LDA gives Hg2STe (space group R3m) a N(E) within ~0.4 eV of E_F of 0.092 states/eV per atom.

PET-OMat-S (machine-learned potential) predicts that the (001) rutile vanadium(IV) oxide surface (7.1-Å-thick slab) has a surface energy per unit area of 1.52 J/m^2.

PET-OMat-S+D3(BJ) (machine-learned potential) gives the neutral V_Te defect in Mo2Se3Te (space group P3m1) (pure-element reservoirs, 24-atom supercell) a formation energy E_f of 2.54 eV.

PBE gives the (001) magnesium monoxide surface (space group Fm-3m) (4.2-Å-thick slab) an average nearest-neighbor distance of 2.124 Å, a height difference between the highest and lowest nuclei in the film of 2.188 Å and a minimum distance between any two atoms of 2.124 Å.

PBE gives Al5InP5As (space group R3) an average electron effective mass of 0.34 m_0.

PBE+D3(BJ) predicts that a sheet of In2SeS (space group P3m1) (2 layers) has an average nearest-neighbor distance of 2.593 Å, an out-of-plane distance between the outermost atoms of 13.48 Å and an average spacing between neighboring layers of 8.205 Å.

PBE predicts that a (001) film of W2Mo5 intermetallic (thickness ≈ 10 Å, indexed as {411} in the underlying cubic cell) has a length of lattice vector a of 4.474 Å, a b of 9.515 Å, an average nearest-neighbor distance of 2.632 Å and an out-of-plane distance between the outermost atoms of 9.300 Å.

r2SCAN+D3(BJ) gives the indium gallium sulfide In3GaS4 (space group Pm) a formation energy per atom of -0.76 eV atom⁻¹.

PBEsol predicts that the (11-20) surface plane of FeCo intermetallic (space group P-6m2) (8.5-Å-thick slab) (remark: doubtful) has a work function of 4.57 eV.

PBEsol predicts that the (11-20) surface of TiNbAlC (space group P-6m2) (4.6 Å film) has a surface energy per unit area of 2.77 J/m^2.

PET-MAD-S 1.6 (machine-learned potential) gives caesium lead bromide (space group I4/mcm) a V/N of 40.6 Å³/atom. In experiments on CsPbBr3 (Pnma), the volume is 39.83 Å³/atom (diffraction).

MACE-MPA-0 (machine-learned potential) gives In5GaN3As3 (space group P31m) a shear modulus (VRH average) of 21.85 GPa, a Young's modulus (Voigt–Reuss–Hill average) of 59.61 GPa, a C11 of 96.67 GPa, a C12 of 55.99 GPa, a C13 of 56.37 GPa and a C33 of 134.4 GPa.